Simulation summary

compound  space group  functional  result  measured
hexagonal RbNa2Nb3O9  No. 183  r²SCAN+rVV10  formation energy from the elements -2.71 eV per atom  -
SnPO3F  Cc  DFT-PBEsol  V/N 17.0 A^3/atom  SnPO3F (P21/c): volume 14.88 Å³/atom (diffraction)
hexagonal Ca2ReOs3  No. 194  DFT (r2SCAN)  calculated density 12.97 g/cm³; cohesive energy Ec 5.93 eV per atom; DOS at the Fermi level 0.876 per eV per atom  -
SrPt3Si2  P6/mmm  DFT (r2SCAN)  net magnetization 0.00 μ_B/atom  -